Benchmark for Ti6O11 (C2/m)

### Volume
| source | value | notes |
|---|---|---|
| r²SCAN | 11.53 Å³/atom | calculated |
| r2SCAN+U | 12.06 Å³/atom | calculated |
| expt. | 11.48 Å³/atom | diffraction |